Computed values

| Crystal | Space group | Case | Method | Remark | Result | lab value |
|---|---|---|---|---|---|---|
| BCr10Ge6 | P-31m | - | DFT-PBE | - | formation energy -0.04 eV/atom | - |
| Ca3Mn2O7 | Cmc2_1 | +1.5% strain applied along the [001] axis | DFT-PBEsol | doubtful | directionally averaged hole effective mass (harmonic mean) 4.643 mₑ | - |
| W3TaGeSi7 | Cm | - | PET-OMat-S (machine-learned potential) | - | Hill shear modulus 148.2 GPa; VRH Young's modulus 356.4 GPa; Voigt-Reuss-Hill Poisson ratio ν_VRH 0.203; longitudinal sound velocity vl (polycrystalline) 6.366 km s⁻¹; isotropic aggregate VS 3.888 km s⁻¹; ΘD (elastic) 528.6 K | - |
| I2MgO6 | P2_1 | strained +6.75% in shear between [010] and [001] | DFT-PBE | - | energy relative to the unstrained structure 5.479 meV per atom; shear stress 1.634 GPa | - |
| Ba2LaO6Ta | R-3 | +3% biaxial strain parallel to (0001) | DFT-PBE | doubtful | directionally averaged hole effective mass (harmonic mean) 2.654 mₑ | - |
| Al2GaInO6 | Cm | - | RPBE | - | computed lowest direct bandgap 2.934 eV | - |
| BiSbSeTe2 | R3m | -0.75% biaxial strain in the (0001) plane | PET-OMAD-S+D3(BJ) (machine-learned potential) | - | lowest zone-center optical phonon frequency (negative if imaginary) 48.89 cm⁻¹ | - |
| CdV2F12 | I-42d | - | PBE+U | - | magnetic moment per atom 0.00 μ_B/atom | - |
| InN6Sc5 | Cmmm | strained +1.5% in shear between [100] and [001] | DFT-PBE | - | mean nearest-neighbor separation 2.244 Å; minimum first-shell coordination distance d_min of In 2.275 Å; longest In–X distance (X = first-shell neighbor) 2.358 Å | - |
| MnCoFe6 | Pmm2 | at 12 GPa | MEAM (force field) | - | V/N 11.1 Å³ per atom | - |
| rock-salt ClLi | Fm-3m | +2% biaxial strain parallel to (111) | SevenNet-0 (machine-learned potential) | - | V/N 17.4 Å³ per atom | unstrained ClLi (Fm-3m): volume = 17.00 Å³/atom (diffraction) |
| Cr2O6Se | P4_2/mnm | - | PBE+U | - | maximum spin magnetic moment on a single atom 2.860 μB | - |
| Sn6CSi3 | Cm | - | DFT-r2SCAN | - | V/N 25.7 Å³ per atom | - |
| Cd4S3Te | Cm | - | PBE0@PBE | - | computed band gap 1.94 eV | - |
| Pb5S3Te2 | I4/mmm | -0.75% biaxial strain in the (110) plane | PET-MAD-S 1.6 (machine-learned potential) | - | V/N 29.8 Å³ per atom | - |
| Al2GaInN4 | I-4 | +1.2% strain applied along the [100] axis | r²SCAN+D3(BJ)-ATM | - | energy relative to the unstrained structure 0.878 meV per atom; σ_uniaxial (tensile > 0) 2.038 GPa | - |
| Ga2TeSe | R3m | -0.5% biaxial strain in the (0001) plane | PBE+D3(BJ) | without LO-TO splitting | highest Γ-point phonon frequency 295 cm⁻¹ | - |
| TiSi3O8 | C222 | - | PW91 | - | computed band gap 3.09 eV | - |
| SbTe | P-3m1 | - | PBE+D3(BJ) | - | compression modulus 44 GPa | - |
| As2PbSi | R3m | - | DFT-r2SCAN | - | computed lowest direct bandgap 0.494 eV | - |
| Ge2NiPt | P2_1/m | - | optB88-vdW | - | computed band gap 0.00 eV | - |
| h-BN-type MgO | - | - | PET-MAD-S 1.6+D3(BJ) (machine-learned potential) | - | V/N 10.9 Å³ per atom | MgO (Fm-3m): volume = 9.35 Å³/atom (300 K, diffraction) |
| Co4GeSi3 | R3 | +3.38% shear strain between [11-20] and [0001] | DFT-PBE | - | energy relative to the unstrained structure 4.052 meV per atom; shear stress 3.395 GPa | - |
| C7Ge5 | P3m1 | - | r²SCAN+SOC | - | electronic density of states near the Fermi level (within about 0.4 eV) 0.138 states/eV per atom | - |